DFT results

monoclinic molybdenum sulfide (Mo2S3) (P2_1/m, No. 11) by DFT-r2SCAN → mean atomic volume 17 Å³/atom [observed: volume 16.48 Å³/atom (diffraction)]
hexagonal ordered Ba0.5Sr0.5Te (P6_3/mmc, No. 194) by DFT-PBE → calculated smallest valence-to-conduction band separation at the same k-point 2.12 eV
tetragonal thallium lanthanum copper oxide (TlLaCu2O4) (P4/mmm, No. 123) by r2SCAN+rVV10 → heat of formation -1.6 eV atom⁻¹
rhombohedral lithium cobalt chromium sulfide (LiCo2CrS4) (R-3m, No. 166) by DFT-r2SCAN → largest site-resolved magnetic moment 2.72 μB, magnetic polarization J 0.00 T, energy advantage of parallel spin alignment over the best alternative arrangement -91.5 meV per magnetic atom
hexagonal intermetallic ScBe2 (P6_3/mmc, No. 194) by rev-vdW-DF2 → density 2.75 g/cm³, DOS at the Fermi level 0.68 per eV per atom
trigonal cesium indium tin sulfide (CsInSn2S6) (P-31m, No. 162) by r2SCAN+rVV10 → net spin moment 0.0 μB per atom
Hg2As2O3 (I213) by r2SCAN+rVV10 → net spin moment 0.0 μB per atom
rhombohedral calcium lanthanum zirconium oxide (CaLa2ZrO6) (R3, No. 146) by DFT-r2SCAN → electronic contribution to the dielectric constant from r2SCAN 4.20